Computed values

1. ordered Mg0.5Cd0.5BeTe2 [P3m1]: PBEsol computed E_gap 1.5 eV
2. GdH3 [P6_3/mmc], (0001) in-plane biaxial strain of +2%: PBEsol computed E_gap 0.0 eV; vs experiment: GdH3 (P-3c1): optical gap 2.55 eV (at an unstated temperature, by optical transmission, on a film)
3. Ge2SeTe [Pmn21]: evGW0@PBEsol computed E_gap 0.7 eV
4. CuAgB2Se4 [I-4], (001) in-plane biaxial strain of +1.5%: HSE06 computed E_gap 2.6 eV
5. ordered ZnS0.6Se0.4 [R3m], under uniaxial strain of -2.25% in the [0001] direction, other dimensions fixed: r²SCANh computed E_gap 2.8 eV
6. Na2GeSSe2 [Cmc21], on the lattice of Ag2GeSSe2: r2SCAN computed E_gap 2.2 eV
7. face-centered cubic Ar: HSE06+D3 computed E_gap 10.2 eV; vs experiment: band gap 14.17 eV (solid, exciton absorption spectrum)
8. ScHfAu4Si2 [Amm2], (001) in-plane biaxial strain of -0.8%: optB88-vdW computed E_gap 0.0 eV
9. TiCu2Al [Fm-3m]: HISS computed E_gap 0.0 eV
10. K2CaSnSe4 [P2/m]: HSE06 computed E_gap 0.8 eV
11. C12H6Te6 [C2/c]: r²SCAN+D3(BJ)-ATM+SOC computed E_gap 1.0 eV
12. Ga5H9 [I4mm], at 2 GPa: evGW0@r²SCAN computed E_gap 3.9 eV
13. Cs3RbRhO4 [Cm], strained +5.4% in shear between [010] and [100]: LDA computed E_gap 0.2 eV
14. GaAl4BSb6 [P3m1]: HSEsol computed E_gap 0.2 eV
15. VPt3Se6Te2 [P3m1], uniaxial strain ∥ [11-20]: +2%: r2SCAN computed E_gap 0.0 eV
16. Na2CdSiSeS3 [Cmc2_1]: PBEsol computed E_gap 2.3 eV
17. ordered In0.5Ga0.5P [R3m], R3m ordering, 38% unlike pairs: HSE06 computed E_gap 1.6 eV; vs experiment: In0.5Ga0.5P (phase not stated): band gap 1.83 eV (p-type)
18. ordered Mo3Sn0.5Ge0.5 [P4/mmm]: rMS-RPBEl computed E_gap 0.0 eV
19. CuBiTe [C2/c], lattice fixed to that of AuBiTe: HSE12 computed E_gap 0.3 eV
20. LiAgAlGaS4 [I-4]: r2SCAN computed E_gap 2.9 eV
21. TaW3Se8 [Pmm2]: HSE06+D3(BJ) computed E_gap 0.0 eV
22. Ag2SbGaSe4 [Fmm2]: MVS computed E_gap 0.7 eV
23. VZnGa2 [I-4m2], uniaxial strain ∥ [001]: -1.2%: vdW-DF3-opt2 computed E_gap 0.0 eV
24. NbMoCu2Al4 [P-4m2]: LDA computed E_gap 0.0 eV
25. Si8H19AlCl2N2 [P2_1]: HSE06+D3 computed E_gap 4.4 eV
26. Sn2P3O10 [Cm]: TPSS computed E_gap 0.0 eV
27. MoNiAg2Al6 [Amm2], P = 3 GPa: HISS computed E_gap 0.0 eV
28. Ta6CuP2 [P-62m]: HSE06 computed E_gap 0.0 eV
29. ordered Cd0.4Hg0.6Te [I-4m2]: r²SCANh computed E_gap 0.4 eV
30. ordered Sn0.4Ge0.6Se [Immm], (001) in-plane biaxial strain of +3%: HSE06 computed E_gap 0.0 eV; vs experiment: Sn0.4Ge0.6Se (Pnma): band gap 1.05 eV (nanostructure, diffuse reflectance)
31. SnMoS2Se2 [Pm], at 2 GPa: HSE06 computed E_gap 0.0 eV
32. CrTa4NbGe6 [P2/m]: HSE06 computed E_gap 0.0 eV